Simulation summary

Formula, Space group, Case, Functional, Result, experiment
rhombohedral Cs2Sn2O3, No. 160, -, "r²SCAN, static, by perturbation theory", static powder d_eff 6.95 pm/V; maximum static SHG coefficient for parallel polarizations 8.96 pm/V, -
zinc-blende MgSe, -, -, "PBEsol, Reuss's bound at 300 K", PBEsol-calculated K_Reuss at room temperature 46.5 GPa, "MgSe (Fm-3m): bulk modulus 62.8 GPa (powder, energy-dispersive X-ray diffraction under pressure)"
Mg2Zn2Mo5N9, R3m, -, DFT (PBEsol), density ρ 7.37 g/cm³; D(EF) 0.14 per eV per atom, -
orthorhombic Y2B3C2, No. 65, -, r2SCAN meta-GGA, superconducting gap variation over the Fermi surface (r2SCAN) 45 %; coherence length ξ of the defect-free superconductor calculated with the r2SCAN functional 147 nm; clean-limit London penetration depth (r2SCAN) 51 nm; λep⟨(ħω)²⟩ with the r²SCAN functional 1549 meV²; ω_log (r2SCAN) 38.2 meV, -
tetragonal Zr3Si2, No. 127, -, r2SCAN meta-GGA, density ρ 5.85 g/cm³; E_hull (compound itself excluded from the hull) -27 meV atom⁻¹; E_coh per atom 6.21 eV per atom; D(EF) 0.76 per eV per atom, density 5.88 g/cm³ (U3Si2 type)
TaSbO4, Pna21, -, r2SCAN meta-GGA, density ρ 7.49 g/cm³; E_hull (compound itself excluded from the hull) -35 meV atom⁻¹; E_coh per atom 6.07 eV per atom, "density 7.53 g/cm³ (stibiotantalite, calculated from X-ray cell)"
monoclinic BaMgBi2, No. 11, -, HSE06 with spin-orbit coupling, Eg (HSE06+SOC) 0.21 eV; HSE06 topologically non-trivial gap 0.21 eV, -
cubic TlF, No. 198, -, HSE06 hybrid DFT, calculated Eg (direct) 3.76 eV, -
cubic LiCaAuGe, No. 216, -, DFT (PBEsol), density ρ 7.26 g/cm³; D(EF) 0.05 per eV per atom, -
tetragonal Cu3In3Te4I4, No. 81, -, r²SCAN+rVV10, ΔEf -0.4 eV per atom, -
HfSiS, P4/nmm, -, r2SCAN meta-GGA, electron-phonon resistivity at 300 K 17 micro-ohm cm, "resistivity 33 μΩ cm (PbFCl-type tetragonal, single crystal, in the basal plane, 300 K, electrical transport)"
3R-MoSe2, -, -, r²SCAN+rVV10, volume 21 Å^3/atom, -
CdUO4, Cmmm, temperature: 300, r2SCAN meta-GGA, relative weight of four-phonon processes in the scattering of heat-conducting phonons at room temperature (r2SCAN Boltzmann transport) 8 %; r2SCAN BTE mean free path Λ50 at 50% thermal conductivity accumulation at room temperature 27.6 nm, -
hexagonal Li5Ca, No. 191, -, r2SCAN meta-GGA, volume 25 Å^3/atom, -
rhombohedral BaO, No. 160, -, r2SCAN meta-GGA, ε∞ 3.95; lowest zone-centre optical mode frequency 12 cm^-1; maximum phonon frequency ω_max at Γ (with NAC) 412 cm^-1; mean infrared-active phonon frequency 26 cm^-1, "BaO (rocksalt, Fm-3m): electronic permittivity 3.83"
rhombohedral CaAl2O(BO3)2, No. 155, -, DFT (PBEsol), magnetic moment 0.0 μ_B/atom, -